DFT results

| formula | symmetry | experiment | method | result |
|---|---|---|---|---|
| α-Mg | - | volume 23.24 Å³/atom (diffraction) | SCAN | atomic volume 22 A^3/atom |
| tetragonal ThOSe | No. 129 | - | HSE06, corrected for spin-orbit coupling | formation enthalpy -3.1 eV per atom |
| orthorhombic Cr$_{3}$B$_{4}$ | No. 71 | - | optB86b-vdW | total magnetic moment per atom 0.0 μB per atom |
| monoclinic SrHI$_{3}$O$_{9}$ | No. 14 | - | PBE+D3 | a 7.101 Å; lattice parameter b 16.048 Å; c-axis length 7.374 Å; β 93.25 deg |
| layered LiCoO2 | R-3m | formation enthalpy -678.1 kJ/mol, or -1.757 eV/atom (powder, 298 K, high-temperature oxide melt drop solution calorimetry) | HSE06+D3 | formation enthalpy -1.8 eV per atom |
| cubic BaB$_{6}$ | No. 221 | - | HSE | bulk elastic modulus 151 GPa |
| B1 SrO | - | formation enthalpy -592 kJ/mol (298 K, Kubaschewski thermochemical tables) | BLYP | formation enthalpy -2.9 eV per atom |
| orthorhombic Ba$_{2}$TiGe$_{2}$O$_{8}$ | No. 35 | volume 15.61 Å³/atom (diffraction) | HSE | atomic volume 16 A^3/atom |
| tetragonal Sr$_{2}$CuO$_{2}$Br$_{2}$ | No. 139 | - | DFT-LDA | formation enthalpy -2.1 eV per atom |
| rhodochrosite (MnCO3) | R-3c | bulk modulus 107 GPa (calcite structure, powder, 300 K, high-pressure energy-dispersive XRD) | HSE | bulk elastic modulus 107 GPa |
| rhombohedral Bi$_{2}$Se$_{3}$ | - | Bi2Se3 (R-3m): Young's modulus 58.6 GPa (thin film on sapphire, approximate value) | SCAN | polycrystalline shear modulus G 18.6 GPa; polycrystalline Young's modulus E 45.3 GPa; isotropic Poisson's ratio 0.218; C11 82.2 GPa; C12 23.1 GPa; C13 14.0 GPa |
| rhombohedral Sb2Te3 | R-3m | a = 4.264, c = 30.458 Å | GGA-PBEsol | a 4.274 Å; c-axis length 29.872 Å |